We ran DFT-r2SCAN on the Ti-Nb-Ir compound Ti₂NbIr in Fm3̄m and found that its volume is 15.6 Å³/atom.

We ran DFT-r2SCAN on the Pt-Ag-Au compound PtAg₂Au₆ in C2/m and found that its volume is 17.4 Å³/atom.

When K₂UCl₄F₂ in P1̄ is calculated with r²SCAN+U, the volume is 25.7 Å³/atom.

When the cesium palladium oxide Cs₃PdO₂ in Pnnm is calculated with r²SCAN+rVV10, the volume is 28.2 Å³/atom.

We ran DFT-r2SCAN on Ba4AgO in Cmcm and found that its volume is 45.0 Å³/atom.

When C₁₁H₁₈F₃NO₃ in P2₁/m is calculated with r²SCAN+rVV10, the volume is 8.7 Å³/atom.

When C₆H₁₄F₄HfN₂O₂ in C2/c is calculated with r²SCAN+rVV10, the volume is 9.1 Å³/atom. Experiment gives it a volume of 9.73 Å³/atom (100 K, diffraction).

When C14 LuMg₂ in P6₃/mmc is calculated with DFT-r2SCAN, the volume is 24.7 Å³/atom.

When the Hf-Pt-Al compound Hf₂Pt₉Al in P4/mmm is calculated with DFT-r2SCAN, the volume is 15.6 Å³/atom.

When the Mg-Ag-In compound MgAgIn in I4mm is calculated with DFT-r2SCAN, the volume is 20.2 Å³/atom.

When C₁₇H₁₂F₁₂N₁₂ in I4̄ is calculated with r²SCAN+rVV10, the volume is 10.2 Å³/atom.

When Mg5Ni4Cu in P4/mmm is calculated with DFT-r2SCAN, the volume is 14.0 Å³/atom.

When MgZn2Ga8 in C2/m is calculated with DFT-r2SCAN, the volume is 17.3 Å³/atom.

We ran r²SCAN+U on the barium yttrium molybdenum oxide Ba₂YMoO₆ in C2/m and found that its volume is 14.9 Å³/atom.

When the sodium cadmium oxide Na₆CdO₄ in P4₂/nmc is calculated with DFT-r2SCAN, the volume is 14.4 Å³/atom.

We ran r²SCAN+U+rVV10 on the aluminum vanadium bromide Al₂VBr₈ in C2/m and found that its volume is 30.2 Å³/atom.

When the Nb-V-W compound Nb₃V₄W₂ in P3̄m1 is calculated with DFT-r2SCAN, the volume is 15.4 Å³/atom.

When the barium calcium copper oxide BaCaCuO₃ in C2/m is calculated with DFT-r2SCAN, the volume is 14.6 Å³/atom.

When InGa4Sn2 in C2/c is calculated with DFT-r2SCAN, the volume is 23.7 Å³/atom.

We ran DFT-r2SCAN on the Ti-Ta-Co compound TiTaCo in Fddd and found that its volume is 15.0 Å³/atom.

When Tb(IO3)3 in P21/c is calculated with DFT-r2SCAN, the volume is 15.2 Å³/atom. In experiments on it, the volume is 15.23 Å³/atom (diffraction).

We ran DFT-r2SCAN on Tl2Cu3PdF12 in C2 and found that its volume is 15.6 Å³/atom.

We ran r²SCAN+rVV10 on the rubidium mercury zinc chloride RbHgZnCl₅ in C2/c and found that its volume is 27.7 Å³/atom.

We ran DFT-r2SCAN on the barium chromium sulfide BaCr₄S₇ in P2₁/c and found that its volume is 19.2 Å³/atom.